Simulation summary

Na2CdGe2S6 (Cc, no. 9) by rev-vdW-DF2 -> formation enthalpy -0.71 eV/atom
CsCeCdSe3 (Cmcm, no. 63) by HSE06 hybrid DFT -> formation enthalpy -1.61 eV/atom
zinc-blende indium monoarsenide by revPBE -> incompressibility 45 GPa [measured: bulk modulus = 60 GPa (zincblende)]
Cu3Mg(OH)6Cl2 (P-3m1, no. 164) by rev-vdW-DF2 -> net magnetization 0.17 μB/atom
Cr23C6 (Fm-3m, no. 225) by vdW-DF2 -> volume per atom 10.7 Å^3/atom [measured: volume = 10.41 Å³/atom (diffraction)]
C54 TiSi2 (Fddd) by HSE06+D3 -> volume per atom 13.2 Å^3/atom [measured: volume = 14.14 Å³/atom (diffraction)]
YAP (yttrium monoaluminate) by revPBE (remark: of the electrons alone, at long wavelengths) -> refractive index (RI) 2.03, birefringence 0.0354 [measured: refractive index = 1.938 (at 589 nm), size of the birefringence = 0.017 (single crystal, at 589 nm)]
grossite (monocalcium dialuminate) by vdW-DF-cx -> volume per atom 12.5 Å^3/atom [measured: volume = 12.40 Å³/atom (diffraction)]
selenium(IV) chloride (C2/c, no. 15) by HSE06+D3 -> volume per atom 26.7 Å^3/atom [measured: volume = 27.18 Å³/atom (diffraction)]
MnV2O4 (Fd-3m) by LAK -> theoretical band gap 0.57 eV
O'3-sodium nickel dioxide by r2SCAN meta-GGA -> energy required to separate the solid into free neutral atoms 4.25 eV/atom
Ba(IO3)2·H2O (C2/c, no. 15) by rVV10 -> cell parameter a 13.238 angstrom, lattice constant b 7.991 angstrom, unit-cell edge length c 9.045 angstrom, crystallographic angle β 131.11 ° [measured: b = 7.981 Å (single crystal, 295 K, single-crystal X-ray diffraction, on the paper's own axes)]